Crystal  Space group  Theory  Remark  V/N [Å³ per atom]  measured
ZrPtPd2  P4/mmm  GGA-PBEsol  -  15.7  -
monoclinic Au7Cd2Ga2  C2/m  r²SCAN  -  18.7  -
CrMo2WPt4Pd4  Pmm2  MACE-MPA-0 (machine-learned potential)  -  15.3  -
rhombohedral Au3In3Sb  R-3  MACE-MPA-0 (machine-learned potential)  -  25.5  -
orthorhombic Co2LiZr2  Immm  PET-OMat-S (machine-learned potential)  -  15.7  -
Si4CGe3  Pmm2  PET-OMAD-S (machine-learned potential)  -  17.8  -
orthorhombic As3Ga4In6P3Sb4  C222  GGA-PBEsol  doubtful: it relaxed to a cell whose proportions differ from the given one's by over 8%  27.5  -
orthorhombic Ge2Ti  Pnma  TPSS  -  16.3  Ge2Ti (Fddd): volume = 15.97 Å³/atom (diffraction)
orthorhombic BiCu  Pmma  LDA  -  20.9  -
monoclinic Cl2I2In2RbTl  P2/m  PBEsol0+SOC  -  38.7  -
monoclinic Bi4SSe2  C2/m  rev-vdW-DF2  -  29.8  -
tetragonal GaIr2MoRh4  P4/mmm  GGA-PBEsol  -  13.8  -
cubic CSb2Ti6  Fm-3m  r²SCAN  -  16.1  -
tetragonal CoGa2  I4/mmm  MACE-MPA-0 (machine-learned potential)  -  15.3  -
monoclinic Pb4Se3  C2/m  GGA-PBEsol  -  28.8  -
Ba2ZnO3  C2/c  MACE-MPA-0 (machine-learned potential)  -  18.3  volume = 17.36 Å³/atom (diffraction)
rhombohedral Mn3N2  R-3c  r²SCAN  -  10.0  -
orthorhombic CaCu2Mg5  Immm  GGA-PBEsol  -  21.2  -
tetragonal Au2PSr  I-4m2  r²SCAN  -  23.0  -
orthorhombic In2LuNi  Cmcm  r²SCAN  -  19.8  -
CoSiGe  P4/nmm  r²SCAN  -  13.5  -
trigonal Ag7Cu2  P-3m1  r²SCAN  -  16.1  -
tetragonal Ge3PtSr  I4mm  GGA-PBEsol  -  20.3  -
orthorhombic BiO2SeY  Cmcm  HSE03+SOC  -  17.9  -
orthorhombic Ag2S4SnSr  I222  PET-OMat-S+D3(BJ) (machine-learned potential)  -  23.2  -
hexagonal Rh3Ta  P6_3/mmc  PET-OMat-S (machine-learned potential)  -  14.8  Rh3Ta (Pm-3m): volume = 14.38 Å³/atom (diffraction)
orthorhombic Al2BInP4  Amm2  GFN1-xTB (tight binding)  -  20.2  -
tetragonal CdNa2Se4Si  I-42m  LDA  -  22.1  -
tetragonal RbSe4TaTl2  I-42m  LDA  -  29.5  -
orthorhombic BaCaO2  Pnma  r²SCAN  -  17.6  -
tetragonal Ag2O4Sc  I4_1/a  r²SCAN  -  11.6  -
tetragonal Bi4Mg2Ni4TiZr  I-4  PET-OMat-S (machine-learned potential)  -  19.9  -